DFT results

We ran PBE on Ni1 Si2 Ti1 (P4/mmm, no. 123) and found that its density of states within about 0.2 eV of the Fermi level is 0.472 states/eV per atom and its mean Fermi velocity is 4.344 10⁵ m/s.
We ran SCAN on KLaZrNbO6 (F-43m) and found that its density of states within about 0.2 eV of the Fermi level is 0.249 states/eV per atom.
When Au4Cd (R-3m) is calculated with RPBE, the density of states within about 0.2 eV of the Fermi level is 0.296 states/eV per atom.
We ran PBE on B8 Fe1 Mo1 (C2/m, no. 12) and found that its density of states within about 0.2 eV of the Fermi level is 0.102 states/eV per atom.
When Fe2 Mn1 (P-3m1, no. 164) (-3% biaxial strain in the (0001) plane) is calculated with r²SCAN, the density of states within about 0.2 eV of the Fermi level is 0.836 states/eV per atom, the spin polarisation near the Fermi level is 50.68 % and the largest spin moment on one atom is 2.416 μB.
When fcc aluminium is calculated with LDA, the density of states within about 0.2 eV of the Fermi level is 0.383 states/eV per atom, the mean Fermi velocity is 14.98 10⁵ m/s, the shear modulus (Hill average) is 41.13 GPa, the Young's modulus (Hill average) is 107.6 GPa, the elastic constant C11 is 142.7 GPa and the elastic constant C12 is 69.10 GPa. As measured, Al (Fm-3m) has a shear modulus of 26.1 GPa (fcc, polycrystal), a Young's modulus of 70 GPa (fcc), a C11 of 108.2 GPa (fcc, single crystal, 298 K) and a C12 of 61 GPa (single crystal, 300 K).
When L12 Pd3Mn is calculated with LDA, the density of states within about 0.2 eV of the Fermi level is 1.067 states/eV per atom, the spin polarisation near the Fermi level is -0.94 % and the largest spin moment on one atom is 3.732 μB. Experiment gives Pd3Mn (long-period Cu3Au-type superlattice, I4/mmm) an ordered moment of 4.1 μB (powder, for Mn, neutron diffraction).
We ran PBE on FeCo2Ni (P4/mmm) and found that its density of states within about 0.2 eV of the Fermi level is 0.886 states/eV per atom, its mean Fermi velocity is 3.136 10⁵ m/s, its spin polarisation near the Fermi level is -60.98 % and its largest spin moment on one atom is 2.659 μB.
When GaBSiO (P3m1) (at 10 GPa) is calculated with PBEsol, the density of states within about 0.2 eV of the Fermi level is 0.209 states/eV per atom.
When Si3 Zr1 (I4/mmm, no. 139) is calculated with PBEsol, the density of states within about 0.2 eV of the Fermi level is 0.496 states/eV per atom.
We ran r²SCAN on TaWMoS6 (P3m1) and found that its density of states within about 0.2 eV of the Fermi level is 0.254 states/eV per atom.
When N2 Ru1 Zr1 (P-6m2, no. 187) is calculated with PBE, the density of states within about 0.2 eV of the Fermi level is 0.724 states/eV per atom, the Drude plasma energy (mean over directions) is 3.783 eV, the Drude plasma energy (in the basal plane) is 4.379 eV, the Drude plasma energy (along c) is 2.140 eV, the resistivity times mean free path, ρλ (mean over directions) is 11.20 10⁻¹⁶ Ω m² and the resistivity times mean free path, ρλ (in the basal plane) is 8.464 10⁻¹⁶ Ω m².
We ran LDA on ordered NiSi0.25Ge0.75 (Pm, no. 6) (+2% uniaxial strain along [010]) and found that its density of states within about 0.2 eV of the Fermi level is 0.290 states/eV per atom.
We ran WC on SrLaFe2O6 (P4/mmm) (no spin) and found that its density of states within about 0.2 eV of the Fermi level is 1.396 states/eV per atom.
We ran PBEsol on Fe3Pd2 (Fmmm) (on the lattice of Fe3Co2) and found that its density of states within about 0.2 eV of the Fermi level is 0.954 states/eV per atom, its spin polarisation near the Fermi level is 4.53 % and its largest spin moment on one atom is 2.293 μB.
We ran r²SCAN on Ca1 Mn1 Si1 (P4/nmm, no. 129) and found that its density of states within about 0.2 eV of the Fermi level is 0.664 states/eV per atom, its spin polarisation near the Fermi level is -48.45 % and its largest spin moment on one atom is 2.505 μB. In the lab, Ca1 Mn1 Si1 (P4/nmm) shows an ordered moment of 3.27 μB (powder, for Mn, neutron diffraction).
When C1 Cr2 N1 (P-6m2, no. 187) (-1.5% uniaxial strain along [0001]) is calculated with PBE, the density of states within about 0.2 eV of the Fermi level is 0.488 states/eV per atom, the energy relative to the unstrained cell is 4.536 meV/atom and the uniaxial stress, positive in tension is -11.47 GPa.
When ordered BaHf0.5Ti0.5Se3 (P-3m1, no. 164) (+1% uniaxial strain along [0001]) is calculated with PBEsol, the density of states within about 0.2 eV of the Fermi level is 0.280 states/eV per atom, the energy relative to the unstrained cell is 0.631 meV/atom and the uniaxial stress, positive in tension is 0.891 GPa.
When a nanosheet of Se1 Sn1 Te1 is calculated with PBE, the density of states within about 0.2 eV of the Fermi level is 0.377 states/eV per atom.
When CsCl-type MgAu is calculated with PBEsol, the density of states within about 0.2 eV of the Fermi level is 0.281 states/eV per atom, the mean Fermi velocity is 13.44 10⁵ m/s and the melting point is 1358 K. In the lab, MgAu (Pm-3m) shows a melting point of 1150 °C (thermal analysis).
We ran PBEsol on molybdenum (Im-3m, no. 229) (remark: doubtful) and found that its density of states within about 0.2 eV of the Fermi level is 0.637 states/eV per atom.
We ran revTPSS on cadmium tin diarsenide (R-3m, no. 166) and found that its density of states within about 0.2 eV of the Fermi level is 0.554 states/eV per atom, its mean Fermi velocity is 7.540 10⁵ m/s and its energy relative to the I-42d structure is 53.63 meV/atom.
When C1 Mn3 Sn1 (Pm-3m, no. 221) (-1.2% biaxial strain in the (111) plane) is calculated with PBEsol, the density of states within about 0.2 eV of the Fermi level is 0.734 states/eV per atom, the spin polarisation near the Fermi level is -39.79 %, the largest spin moment on one atom is 1.034 μB, the energy relative to the unstrained cell is 4.519 meV/atom and the mean in-plane stress, positive in tension is -5.373 GPa. Experiment gives unstrained C1 Mn3 Sn1 (cubic antiperovskite, Pm-3m) an ordered moment of 2.5 μB (for Mn, 6 K, neutron powder diffraction).
When Pd1 Si2 Ti1 (Pmn21, no. 31) (+3% uniaxial strain along [100]) is calculated with PBE, the density of states within about 0.2 eV of the Fermi level is 0.457 states/eV per atom, the energy relative to the unstrained cell is 4.914 meV/atom and the uniaxial stress, positive in tension is 3.547 GPa.
We ran LDA on ordered Hf0.5Zr0.25Ti0.25N (Cm, no. 8) (+1.5% biaxial strain in the (001) plane) and found that its density of states within about 0.2 eV of the Fermi level is 0.364 states/eV per atom, its energy relative to the unstrained cell is 8.443 meV/atom and its mean in-plane stress, positive in tension is 8.386 GPa.
When Hf2 Ni1 Ru1 (P4/mmm, no. 123) (+2% biaxial strain in the (001) plane, other dimensions held) is calculated with LDA+SOC, the density of states within about 0.2 eV of the Fermi level is 0.737 states/eV per atom.
We ran r²SCAN on VSnS4 (P2/m) (+0.8% uniaxial strain along [001]) and found that its density of states within about 0.2 eV of the Fermi level is 0.465 states/eV per atom, its spin polarisation near the Fermi level is 72.14 % and its largest spin moment on one atom is 1.199 μB.
We ran RPBE on Au1 Pt1 Ti2 (P4/mmm, no. 123) (on the lattice of Ti2PtCu) and found that its density of states within about 0.2 eV of the Fermi level is 1.395 states/eV per atom.
When Al5 Cu2 Ni3 (P4/mmm, no. 123) (+3% uniaxial strain along [110], other dimensions held) is calculated with PBEsol (remark: doubtful: the k-mesh, or the interpolation on it, may be too coarse), the density of states within about 0.2 eV of the Fermi level is 0.267 states/eV per atom.
We ran AM05 on cubic Laves phase Au2Na (+1.5% uniaxial strain along [110]) and found that its density of states within about 0.2 eV of the Fermi level is 0.245 states/eV per atom.
When TaNi3 (Pmmn) (-3.6% uniaxial strain along [001], other dimensions held) is calculated with PBE, the density of states within about 0.2 eV of the Fermi level is 0.602 states/eV per atom.
We ran LAK on Hf4TiB5 (Immm) and found that its density of states within about 0.2 eV of the Fermi level is 0.529 states/eV per atom.